[vdW-DF3-opt1] CdHg4Te5 [Imm2], (100) surface, 9.2 Å film (remark: doubtful: the cells may differ in a second way, such as a distortion that only some of them made, so their differences needn't come from the stated change): electron affinity χ = 4.4 eV
[DFT-HSE06] monoclinic AlSc4YN6 [Cm, No. 8], selenium-on-nitrogen substitution (next to 1 Al, 3 Sc and 2 Y), site fraction 1/12: energy of substitution = 3.2 eV
[PBEsol+U+SOC] α-MoO3 [Pnma]: computed largest gap near EF = 2.181 eV, computed occupied-unoccupied gap = 2.181 eV [lab value: band gap 3.2 eV (orthorhombic alpha-MoO3)]
[DFT-r2SCAN] orthorhombic CuPd7P2 [Fmmm, No. 69], iron-on-palladium substitution (12-fold site), site fraction 1/21: energy of substitution = 0.8 eV
[DFT-PBEsol] orthorhombic gallium (Ga) [Cmcm, No. 63], (110) surface, 10.5 Å slab: workfunction = 4.2 eV [lab value: Ga (Cmce): work function 4.36 eV]
[SCAN+rVV10] tetragonal SnHf8 [I4/mmm, No. 139]: mean density of states in a window of roughly ±0.2 eV centred on EF = 0.995 states/eV per atom
[r2SCAN+D3(BJ)] 4H-tin disulfide, tellurium-on-sulfur substitution (site 2 of 2), site fraction 1/16: energy of substitution = 1.0 eV
[DFT (LDA)] Hg2Zn3Te5 [I-4m2], (100) surface, 8.8 Å film: electron affinity χ = 3.9 eV
[DFT-HSE06] tetragonal SnMgP [P4/nmm, No. 129] (remark: doubtful: it includes the strain energy of another functional's geometry): formation enthalpy = -0.3 eV/atom
[DFT-r2SCAN] CdCrF6 [R-3], Ga substituting for Cd, 1 in 4: total magnetic moment per cell = 9 μ_B, highest spin magnetic moment among all atomic sites = 2.005 μ_B
[DFT-r2SCAN] hexagonal In2Ni3 [P63/mmc, No. 194]: mean density of states in a window of roughly ±0.4 eV centred on EF = 0.556 states/eV per atom
[DFT-HSE06] Cu3SbTe4 [Pmn21], (010) surface, 14.6 Å film: mean density of states in a window of roughly ±0.2 eV centred on EF = 0.422 states/eV per atom